How well do first-principles methods describe NbGe2 (P6222)?

### Band gap
| source | value | notes |
|---|---|---|
| PBEsol+DMFT | 0.00 eV | calculated |
| SCAN | 0.00 eV | calculated |
| WC | 0.00 eV | calculated |
| r2SCAN meta-GGA | 0.00 eV | calculated |
| HSE06 hybrid DFT | 0.00 eV | calculated |
| DFT-LDA | 0.00 eV | calculated |
| PW91 | 0.00 eV | calculated |
| DFT (PBEsol) | 0.00 eV | calculated |
| DFT (PBE) | 0.00 eV | calculated |
| revTPSS | 0.00 eV | calculated |
| PBEsol+SOC | 0.00 eV | calculated |
| rSCAN | 0.00 eV | calculated |
| PBE+rVV10L | 0.00 eV | calculated |
| r2SCAN-L | 0.00 eV | calculated |
| experiment | 0 eV | CrSi2 type, metallic, no gap |

### Formation energy
| source | value | notes |
|---|---|---|
| r2SCAN-L | -0.269 eV/atom | calculated |
| r2SCAN meta-GGA | -0.333 eV/atom | calculated |
| MACE-MPA-0 (machine-learned potential) | -0.367 eV/atom | calculated |
| DFT (PBEsol) | -0.46 eV/atom | calculated |
| PET-MAD-S 1.6 (machine-learned potential) | -0.33 eV/atom | calculated |
| r2SCAN+rVV10 | -0.37 eV/atom | calculated |
| DFT (PBE) | -0.362 eV/atom | calculated |
| revTPSS | -0.523 eV/atom | calculated |
| the RPA on formation and cohesion (on r2SCAN's orbitals) | -0.36 eV/atom | calculated |
| experiment | -87.1 kJ/mol, or -0.301 eV/atom | formation enthalpy, hexagonal, 298 K, derived from disproportionation temperature and thermodynamic data |

### Lattice constant a
| source | value | notes |
|---|---|---|
| DFT (PBEsol) | 4.938 Å | calculated |
| r2SCAN meta-GGA | 4.976 Å | calculated |
| DFT (PBE) | 5.003 Å | calculated |
| experiment | 4.967 Å | CrSi2 type |
| experiment | 4.957 Å | CrSi2 type |
| experiment | 4.943 Å | CrSi2 type |

### Superconducting temperature
| source | value | notes |
|---|---|---|
| anisotropic Eliashberg theory in PBEsol | 3.6 K | calculated |
| isotropic Eliashberg theory in r2SCAN | 5.8 K | calculated |
| r2SCAN, by McMillan's formula | 6.1 K | calculated |
| anisotropic Eliashberg theory in r2SCAN | 5.8 K | calculated |
| isotropic Eliashberg theory in PBEsol | 3.6 K | calculated |
| r2SCAN meta-GGA | 5.8 K | calculated |
| r2SCAN, by Allen and Dynes formula | 6.3 K | calculated |
| experiment | 2 K | roughly, by heat capacity, on a single crystal |